cadmium diphosphide [Pna2$_1$], gallium replacing phosphorus (site 2 of 2), substitution level 1/16 | TM | theoretical largest spacing between adjacent energy levels near the Fermi level: 0.411 eV | theoretical HOMO-LUMO gap: 0.411 eV [experiment: undoped CdP2 (phase not stated): band gap = 2.02 eV]
zinc tungstate [P2/c], silicon replacing zinc, substitution level 1/4 | PBEsol0 | theoretical largest spacing between adjacent energy levels near the Fermi level: 2.817 eV | theoretical HOMO-LUMO gap: 1.985 eV | M$_{tot}$ per cell: 2 Bohr magnetons | maximum atom-resolved spin moment: 0.464 Bohr magnetons
Mo$_3$S$_{10}$Ta$_2$, two-dimensional (2D) nanosheet | HSE06 | theoretical largest spacing between adjacent energy levels near the Fermi level: 1.211 eV | theoretical HOMO-LUMO gap: 0.000 eV
CuO$_2$Rb [C2/c], cesium replacing rubidium, substitution level 1/8 | r²SCAN | theoretical largest spacing between adjacent energy levels near the Fermi level: 1.312 eV | theoretical HOMO-LUMO gap: 1.312 eV
Ag$_2$S$_4$SiZn [Pc], selenium replacing sulfur (site 2 of 4), substitution level 1/16 | M06-2X | theoretical largest spacing between adjacent energy levels near the Fermi level: 5.477 eV | theoretical HOMO-LUMO gap: 5.477 eV [experiment: undoped Ag2S4SiZn (Pc): optical gap = 3.28 eV (at an unstated temperature, by diffuse reflectance spectroscopy)]
MgMoF5 [C2/c], neutral F vacancy (site 3 of 3), 28-atom cell | HSE06 (remark: not the ground state) | theoretical largest spacing between adjacent energy levels near the Fermi level: 2.477 eV | theoretical HOMO-LUMO gap: 2.477 eV | M$_{tot}$ per cell: 13 Bohr magnetons | maximum atom-resolved spin moment: 2.312 Bohr magnetons
N$_5$PSr$_4$Ta$_2$ [P1], small pair separation | HSE12s | theoretical largest spacing between adjacent energy levels near the Fermi level: 2.616 eV | theoretical HOMO-LUMO gap: 2.616 eV
ordered ZnS$_{0.25}$Se$_{0.75}$ [P$\bar{4}$3m], arsenic replacing sulfur, substitution level 1/4 | vdW-DF | theoretical largest spacing between adjacent energy levels near the Fermi level: 1.589 eV | theoretical HOMO-LUMO gap: 0.000 eV
monoclinic indium germanate | B1WC | theoretical largest spacing between adjacent energy levels near the Fermi level: 3.572 eV | theoretical HOMO-LUMO gap: 3.572 eV [experiment: band gap = 4.43 eV]
orthorhombic lanthanum scandate [Pnma], selenium replacing oxygen (4-fold site), substitution level 1/24 | r2SCAN+D3(BJ) | theoretical largest spacing between adjacent energy levels near the Fermi level: 4.052 eV | theoretical HOMO-LUMO gap: 4.052 eV [experiment: undoped LaScO3 (Pnma): band gap = 6.0 eV (onset of optical conductivity)]
KAgZrF6 [P312] | r²SCAN | theoretical largest spacing between adjacent energy levels near the Fermi level: 3.810 eV | theoretical HOMO-LUMO gap: 3.810 eV
Ba$_2$S$_3$Sr [P$\bar{3}$m1], lanthanum replacing barium, substitution level 1/18 | PBEsol | theoretical largest spacing between adjacent energy levels near the Fermi level: 2.021 eV | theoretical HOMO-LUMO gap: 0.000 eV